Simulation summary

Formula, Symmetry, Case, Method, Remark, Result, experiment
cubic WAgNi₄ intermetallic, #216, -, EAM (force field), -, compression modulus 170 GPa, -
LiYAuAl, F-43m, -, r²SCAN, -, a-axis length 6.658 Å; ρ 7.196 g/cm³; mean nearest-neighbor separation 2.883 Å, -
Ta2Ti2GeSi, P4mm, +0.75% shear strain between [110] and [001], r²SCAN, -, electronic DOS in a window of about ±0.2 eV centered on the Fermi energy 0.518 states/eV per atom; E(ε) − E(0) 0.219 meV/atom; shear stress 0.563 GPa, -
orthorhombic LaLu₂Ga₂ intermetallic, #69, -, GGA-PBEsol, -, a-axis length 6.361 Å; lattice constant b 6.363 Å; c-axis lattice parameter 12.41 Å; ρ 8.307 g/cm³; mean nearest-neighbor separation 2.834 Å; average distance d_avg from Lu to the 8 nearest atoms 3.055 Å, -
tetragonal Mo₂RuIr₅Al₄ intermetallic, #139, -1.6% strain applied along the [100] axis, PET-MAD-S 1.6 (machine-learned potential), without LO-TO splitting, highest optical phonon frequency at Γ 405 cm⁻¹, -
CdHg3ZnS5, R3m, -, r²SCAN, -, lowest zone-center optical phonon frequency (negative if imaginary) 18.39 cm⁻¹; orientation-averaged phonon thermal conductivity at 300 K 0.813 W/mK; κ_ph(300 K) perpendicular to the c axis 0.955 W/mK; direction-averaged lattice contribution to the thermal conductivity at 300 K with every element isotopically pure 0.818 W/mK, -
Mo2Si3C5, R3m, -, SevenNet-l3i5 (machine-learned potential), -, formation energy 0.14 eV/atom, -
BaPb2V6O18, C2, -, vdW-DF2, -, reciprocal of the direction-averaged inverse hole effective mass 3.951 m_0, -
cubic barium germanide Ba₂Ge, #225, -, HSE, -, calculated minimum direct energy gap 0.374 eV; reciprocal of the direction-averaged inverse hole effective mass 0.550 m_0, -
rhombohedral yttrium cobalt hydride YCoH₆, #166, -, vdW-DF2, -, compression modulus 76 GPa, -
rhombohedral Ge₄SF₆, #146, 4.5 GPa, HSE06+D3(BJ), -, calculated bandgap energy 3.77 eV, -
orthorhombic molybdenum tungsten nitride MoW₂N₆, #21, 0.5 GPa, GGA-PBEsol, -, V/N 20.6 Å³ per atom, -
triclinic TiGe₃N₄O₂, #1, -, GGA-PBEsol, -, modulus of rigidity (Hill average) 47.22 GPa; VRH-averaged elastic modulus E 116.8 GPa; highest zone-center phonon frequency of the computed cell 878.0 cm⁻¹; formation energy referenced to the Cmc21 phases of Ge₂N₂O and Ti₂N₂O 26.43 meV/atom; polycrystalline Poisson's ratio ν (Hill average) 0.237; isotropic aggregate V_P 5.842 km s⁻¹, -
rhombohedral potassium lanthanum silver iodide KLaAg₂I₆, #146, -, PBEsol+D3(BJ), doubtful: it includes the strain energy of another functional's geometry, formation energy -1.21 eV/atom, -
In4SOTe4, Imm2, -, r²SCAN, -, conduction-band effective mass 0.25 m_0, -
monoclinic hafnium zirconium indium nitride HfZr₅In₃N₃, #8, -, GGA-PBEsol, -, compression modulus 144 GPa, -
cubic ZnBa₂SeO₆, #225, -, GW (G0W0@r²SCAN), -, calculated bandgap energy 1.35 eV, -
cubic Pd₇Cd intermetallic, #225, +1.2% strain applied along the [110] axis, MACE-MPA-0 (machine-learned potential), -, lowest zone-center optical phonon frequency (negative if imaginary) 82.93 cm⁻¹, -
hexagonal LuIr₂Al₃ intermetallic, #191, -, GGA-PBEsol, -, V/N 16.5 Å³ per atom, -
tetragonal Ta₂Pd intermetallic, #129, +0.75% [001]/[100] shear strain, r²SCAN, -, electronic DOS in a window of about ±0.2 eV centered on the Fermi energy 0.784 states/eV per atom; E(ε) − E(0) 0.262 meV/atom; shear stress 0.670 GPa, -
rhombohedral antimony(III) telluride, -, -0.8% strain applied along the [11̄00] axis, r²SCAN+D3(BJ), -, V/N 32.6 Å³ per atom, unstrained Sb2Te3 (R-3m): volume 31.24 Å³/atom (diffraction)
trigonal AsTe₂, #164, -, GGA-PBEsol, -, ρλ figure of merit for basal-plane transport 7.665 10⁻¹⁶ Ω m²; ρλ along the c-axis 6.344 10⁻¹⁶ Ω m², -
Mg2SnSiN4, I-42m, -3% uniaxial strain along [100], r²SCAN, -, V/N 12.0 Å³ per atom, -
Ca2AuAg, Fm-3m, -, r²SCAN, -, ρ 6.647 g/cm³; mean nearest-neighbor separation 3.149 Å; a-axis length 7.273 Å; average distance from the Ca site to its 8 nearest neighbors 3.149 Å, -